According to SCAN, Ti5C2N3 (R-3m) has a density of states within about 0.2 eV of the Fermi level of 0.318 states/eV per atom.
At the HSE06@PBE level, ordered Sn0.0625Ge0.0625Si0.875 (P-42m) shows a calculated band gap of 0.86 eV.
According to SCAN, Al2In4N3P3 (Cm) has a density of states within about 0.4 eV of the Fermi level of 0.089 states/eV per atom.
At the DFT-PBEsol level, C6TaV4W (P-6) (-1.6% biaxial strain in the (0001) plane) shows a density of states within about 0.4 eV of the Fermi level of 0.815 states/eV per atom, an energy relative to the unstrained cell of 9.590 meV/atom and a mean in-plane stress, positive in tension of -9.927 GPa.
At the DFT-PBEsol level, ordered Hf0.25Zr0.75O2 (P-4m2) (-1.5% biaxial strain in the (001) plane) shows a volume of 10.8 Å³/atom.
According to DFT-PBE, Mg3Cd3Zn2S8 (C2/m) (at 6 GPa) (remark: doubtful) has an electron effective mass of 0.27 m_e.
According to DFT-PBE, CdTe (P6422) (+1% uniaxial strain along [0001]) has an energy relative to the unstrained cell of 0.420 meV/atom and a uniaxial stress, positive in tension of 0.407 GPa.
At the PBE+U level, CrLiO7P2 (P21) shows a largest spin moment on one atom of 2.920 μB.
According to GFN1-xTB (tight binding), NV (P63/mmc) has a volume of 7.8 Å³/atom. Experiment gives NV (Fm-3m) a volume of 8.77 Å³/atom (diffraction).
According to DFT-PBE, C2SiTi (P3m1) (remark: doubtful) has an electron effective mass of 0.30 m_e.
At the PW91 level, CdO2Sn (P21/m) shows a hole mass (harmonic mean over directions) of 0.896 m_e.
At the DFT-PBEsol level, In2LiNaSe4 (C2221) shows a calculated band gap of 1.46 eV.
At the PBE+D3(BJ) level, AgOSbSe (P3m1) (remark: doubtful: it includes the strain energy of another functional's geometry) shows a formation energy of -0.12 eV/atom.
According to r2SCAN+rVV10, Al2B4N5P (Cm) has a density of states within about 0.4 eV of the Fermi level of 0.080 states/eV per atom.
According to DFT-r2SCAN, α-H2LiN (-1.5% biaxial strain in the (110) plane) has an energy relative to the unstrained cell of 0.740 meV/atom and a mean in-plane stress, positive in tension of -1.020 GPa.
At the PBE0@PBE level, LaYTa2O8 (P2) (+2% biaxial strain in the (010) plane) shows a calculated band gap of 6.58 eV.